CSi3 in P3m1, +1% biaxial strain in the (0001) plane; r2SCAN; unit-cell edge length a: 3.449 Å; lattice parameter c: 11.64 Å; density: 2.665 g/cm3; mean nearest-neighbour distance: 2.030 Å; distance from silicon to the closest atom in its first coordination shell: 1.906 Å; longest Si–X distance (X = first-shell neighbor): 2.348 Å
Ru6Rh7Co in P3m1, +1% biaxial strain in the (0001) plane; PBE; unit-cell edge length a: 2.742 Å; lattice parameter c: 29.94 Å; density: 11.80 g/cm3; mean nearest-neighbour distance: 2.643 Å; distance from ruthenium to the closest atom in its first coordination shell: 2.560 Å; longest Ru–X distance (X = first-shell neighbor): 2.742 Å
Sn2GeC in P-4m2, at 6 GPa; PBE; unit-cell edge length a: 3.865 Å; lattice parameter c: 5.620 Å; density: 6.369 g/cm3; mean nearest-neighbour distance: 2.326 Å; distance from germanium to the closest atom in its first coordination shell: 2.541 Å; longest Ge–X distance (X = first-shell neighbor): 2.541 Å
Li2La2Mn3O10 in I4/mmm; PBE+U; unit-cell edge length a: 3.820 Å; lattice parameter c: 26.02 Å
Hf4CN2 in Cmme, -0.8% biaxial strain in the (001) plane; PBEsol; unit-cell edge length a: 6.338 Å; unit-cell edge length b: 9.021 Å; lattice parameter c: 6.430 Å; density: 13.62 g/cm3; mean nearest-neighbour distance: 2.212 Å; distance from carbon to the closest atom in its first coordination shell: 2.254 Å
TlAlF4 in I4/mcm; PBE; unit-cell edge length a: 5.202 Å; lattice parameter c: 13.00 Å; density: 5.803 g/cm3; mean nearest-neighbour distance: 2.018 Å; vs experiment: a = 5.142, c = 12.807 Å (diffraction); TlAlF4 (tetragonal, P4/mmm): density 6.09 g/cm³
BeZnS2 in R3m, +3% biaxial strain in the (0001) plane; PBEsol; unit-cell edge length a: 3.714 Å; lattice parameter c: 17.48 Å; density: 3.304 g/cm3; mean nearest-neighbour distance: 2.171 Å; distance from zinc to the closest atom in its first coordination shell: 2.300 Å; longest Zn–X distance (X = first-shell neighbor): 2.312 Å
layered LiCoO2 in R-3m; PBE; unit-cell edge length a: 2.848 Å; lattice parameter c: 13.99 Å; density: 4.962 g/cm3; mean nearest-neighbour distance: 1.975 Å; shortest interatomic distance involving Co: 1.930 Å; vs experiment: a = 2.816, c = 14.05 Å (layered α-NaFeO2 type (HT), powder, hydrothermally synthesised, XRD), density 5.05 g/cm³ (layered rhombohedral)